Calculations on the (0001) surface of D024 TiPt3 (space group P63/mmc) (11.2 Å film) with optB86b-vdW yield an E_vac − E_F of 5.43 eV. Measurements on TiPt3 (Pm-3m) find a work function of 5.02 eV (single crystal, (111) face, ultraviolet photoelectron spectroscopy).
With r²SCAN, we obtain for the (100) facet of orthorhombic Ag3AsSe4 (space group Pmn2_1) (d_slab = 4.0 Å) a surface energy per unit area of 0.39 J/m².
With r²SCAN, we obtain for Bi-site In in hexagonal LaNiBi (space group P6_3/mmc) (sublattice concentration 1/12) a unit-cell parameter a of 4.520 Å, a lattice parameter c of 16.96 Å, a mean distance between the dopant and its 3 nearest neighbours of 2.554 Å and a ΔV/V (per-atom volumes) of -0.217 %.
With r²SCAN, we obtain for orthorhombic BaCaCdPAs (space group Cmc2_1) a calculated band-gap energy of 1.20 eV.
With r²SCAN, we obtain for orthorhombic Hf2TiNi2 (space group Immm) an electronic density of states near the Fermi level (within about 0.2 eV) of 0.984 states/eV per atom.
Calculations on orthorhombic LaFe2C2 (space group Fddd) with PET-OMat-S (machine-learned potential) yield an enthalpy of formation of -0.24 eV per atom.
With LDA, we obtain for a thin (001)-oriented layer of Zr3Se4 (approx. thickness 12 Å, Te instead of the outermost Se) an E_vac − E_F of 4.79 eV.
With r²SCAN+SOC, we obtain for Au-site Pt in hexagonal SrAu2Ga (space group P6_3/mmc) (sublattice concentration 1/16) (remark: doubtful: it includes the strain energy of another functional's geometry) a substitution energy of -0.49 eV.